First-principles data

Ga1 In2 N3 (#156) by DFT-r2SCAN => formation enthalpy -0.20 eV atom⁻¹
Mo2 N3 Ta1 (#164), +0.75% biaxial strain in the (10-10) plane by DFT-r2SCAN => electronic DOS in a window of about ±0.4 eV centered on the Fermi energy 0.409 states/eV per atom
Mo2 S1 Se3 (#156) by HSE06@PBE => theoretical band gap 1.10 eV
δ-AuSn by SCAN => electronic DOS in a window of about ±0.2 eV centered on the Fermi energy 0.303 states/eV per atom, average vF 11.93 10⁵ m/s
Cs1 F9 Ni2 Rb2 (#194) by DFT-r2SCAN => net magnetization 0.14 μB per atom
Hg4 S1 Se1 Te2 (#156), on the lattice of Cd4SSeTe2 by DFT-r2SCAN => mean nearest-neighbor separation 2.687 angstrom, average of the 4 shortest interatomic distances from the Hg site 2.727 angstrom
KSrTiBiO6 (F-43m) by revPBE => theoretical Eg^dir 0.747 eV
zinc-blende ZnS by HSE06@PBE => theoretical Eg^dir 3.153 eV [experiment: band gap 3.84 eV (β, zincblende)]
O11 Sr1 Ta2 V2 (#166) by DFT-r2SCAN => net magnetization 0.00 μB per atom
Al2 Co1 Ni1 (#10), -0.75% biaxial strain in the (010) plane by DFT-PBEsol => a-axis length 4.135 angstrom, cell length b 2.712 angstrom, unit-cell parameter c 4.624 angstrom, mass density 5.923 g/cm^3, mean nearest-neighbor separation 2.460 angstrom, shortest center-to-vertex distance in the Al coordination polyhedron 2.460 angstrom
Fe5GeSi2 (Pbam) by DFT-PBE => maximum spin magnetic moment on a single atom 1.820 Bohr magnetons
C1 N1 Ta1 Zr1 (#156), -1.5% biaxial strain in the (0001) plane by DFT-PBEsol => electronic DOS in a window of about ±0.2 eV centered on the Fermi energy 0.236 states/eV per atom, average vF 5.370 10⁵ m/s
Hf1 Se8 Ti1 Zr2 (#25) by DFT-PBEsol => formation enthalpy -0.95 eV atom⁻¹
Mg2 S3 Zn1 (#156) by DFT-PBE => lowest optical-branch frequency at the BZ center (negative for an imaginary mode) 66.33 1/cm
Mo1 Se3 Te1 W1 (#156), -0.8% biaxial strain in the (0001) plane by rev-vdW-DF2 => theoretical Eg^dir 0.992 eV
Ge1 Rh1 Se6 Sn1 V1, isolated sheet by DFT-PBEsol (remark: doubtful) => CBM depth below vacuum 4.05 eV
Ga1 In1 S1 Se1 (#156), +3% biaxial strain in the (0001) plane by HSE06@PBE => theoretical band gap 0.69 eV
Li2 Nb1 O6 Ta1 (#148) by HSE06@PBE => theoretical band gap 4.82 eV
Hf3 N5 V2 (#71), on the lattice of Hf3Zr2N5 by DFT-PBEsol => mean nearest-neighbor separation 2.219 angstrom, average of the 6 shortest interatomic distances from the V site 2.232 angstrom
Cd1 Mn2 S4 Zn1 (#6) by DFT-PBE (remark: not the ground state) => formation enthalpy -0.61 eV atom⁻¹
alpha-quartz SiO2 (P3121), -1% biaxial strain in the (0001) plane by HSE06@PBE => theoretical Eg^dir 8.030 eV [experiment: unstrained SiO2 (P42/mnm): optical gap 8.75 eV (single crystal, 290 K, optical absorption threshold)]
Ge1 Si1 (#166) by GFN1-xTB (tight binding) => atomic volume 23.2 Å3/atom
Sn2SSe3 (C2/m) by r2SCAN+rVV10 (remark: doubtful) => hole effective mass mh* harmonically averaged over directions 0.786 m₀
AlN (F-43m), on the lattice of GaN by DFT-PBE => theoretical Eg^dir 3.447 eV [experiment: AlN (F-43m): smallest direct gap 5.93 eV (film, spectroscopic ellipsometry)]